Simulation summary

- orthorhombic Ga2VO4 (space group Imma, No. 74): r2SCAN+rVV10 cell volume per atom 10 Å³ per atom
- orthorhombic CaTi2SnO6 (space group Amm2, No. 38): r2SCAN meta-GGA cell volume per atom 13 Å³ per atom
- Ba2Au3Zn (space group Pmm2): r2SCAN meta-GGA cell volume per atom 28 Å³ per atom
- Sr2BN2I (space group P21/m): r2SCAN meta-GGA cell volume per atom 24 Å³ per atom [measured: volume 23.97 Å³/atom (diffraction)]
- orthorhombic MnFeB2 (space group Amm2, No. 38): r2SCAN meta-GGA cell volume per atom 8 Å³ per atom
- Li3BaMg (space group Cmcm): r2SCAN+rVV10 cell volume per atom 30 Å³ per atom
- zinc-blende BePo (space group F-43m): HSE06 hybrid DFT cell volume per atom 25 Å³ per atom
- Y6Sb5Se (space group C2/m): r2SCAN meta-GGA cell volume per atom 29 Å³ per atom
- trigonal Zr48BO23 (space group P-31m, No. 162), nonmagnetic calculation: r2SCAN meta-GGA cell volume per atom 16 Å³ per atom
- rhombohedral Sn15RuTe16 (space group R3m, No. 160): r2SCAN+rVV10 cell volume per atom 31 Å³ per atom
- rhombohedral MgSn(SO4)3 (space group R3c, No. 161): r2SCANh cell volume per atom 14 Å³ per atom
- monoclinic Ba4Ni48B24S (space group Cm, No. 8), nonmagnetic calculation: r2SCAN meta-GGA cell volume per atom 10 Å³ per atom
- InSnTe (space group R-3m): r2SCAN meta-GGA cell volume per atom 37 Å³ per atom
- orthorhombic CoPd2Te2 (space group Ibam, No. 72): r2SCAN+rVV10 cell volume per atom 18 Å³ per atom
- tetragonal CuCdInSe3 (space group I-42d, No. 122): r2SCAN+rVV10 cell volume per atom 26 Å³ per atom
- rhombohedral ordered Mg0.25Cd0.75Te0.9375Se0.0625 (space group R3m, No. 160): HSEsol cell volume per atom 33 Å³ per atom